Comparing methods with experiment: highest zone-center phonon (calculated without LO-TO splitting)

alpha-Na2MoO4. Measurements give 888 cm⁻¹ (cubic spinel, powder, 300 K, Raman spectroscopy). Calculations give 869.1 cm⁻¹ with DFT-PBE, 891.3 cm⁻¹ with DFT-PBEsol, 892.3 cm⁻¹ with AM05, 883.6 cm⁻¹ with PET-OMAD-S (machine-learned potential) and 909.8 cm⁻¹ with DFT-r2SCAN.

alpha-Zn3P2 (P42/nmc). Measurements give 363 cm⁻¹ (single crystal, 295 K, polarised Raman scattering) and 362 cm⁻¹ (Raman scattering). Calculations give 337.9 cm⁻¹ with PET-OMat-S (machine-learned potential), 357 cm⁻¹ with DFT-r2SCAN and 342.5 cm⁻¹ with DFT-PBE.

vaesite (NiS2). Measurements give 490 cm⁻¹ (Raman). Calculations give 387.4 cm⁻¹ with PET-OMAD-S (machine-learned potential), 398.3 cm⁻¹ with DFT-PBEsol and 434.8 cm⁻¹ with DFT-r2SCAN.

NaSr2IO6 (P21/c). In the lab it is 722 cm⁻¹ (powder, Raman) and 725 cm⁻¹ (powder, Raman spectroscopy). Calculations give 720 cm⁻¹ with DFT-r2SCAN.

Cs3Sb2I9 (P-3m1). In the lab it is 166.3 cm⁻¹ (layered polymorph, powder, 300 K, Raman spectroscopy). Calculations give 157.7 cm⁻¹ with DFT-PBE.

barite-type PbSO4. Experiment gives 1157 cm⁻¹ (Raman). Calculations give 1241 cm⁻¹ with DFT-HSE06.

elpasolite Cs2NaInCl6. In the lab it is 294.6 cm⁻¹ (single crystal, Raman spectroscopy) and 292 cm⁻¹ (powder, Raman spectroscopy). Calculations give 267.9 cm⁻¹ with DFT-PBE, 288.3 cm⁻¹ with DFT-r2SCAN, 285.4 cm⁻¹ with DFT-PBEsol, 292.2 cm⁻¹ with PBEsol+D4, 283.6 cm⁻¹ with DFT-HSE06, 298 cm⁻¹ with r2SCAN+rVV10 and 284.9 cm⁻¹ with PET-OMAD-S (machine-learned potential).

Ruddlesden-Popper Sr2TiO4. Measurements give 578 cm⁻¹ (powder, Raman). Calculations give 575 cm⁻¹ with DFT (LDA), 564 cm⁻¹ with DFT-r2SCAN, 575 cm⁻¹ with DFT-HSE06, 577 cm⁻¹ with PBE0, 556.8 cm⁻¹ with DFT-PBEsol, 536.9 cm⁻¹ with DFT-PBE, 590 cm⁻¹ with HSEsol and 551 cm⁻¹ with revPBE+D3.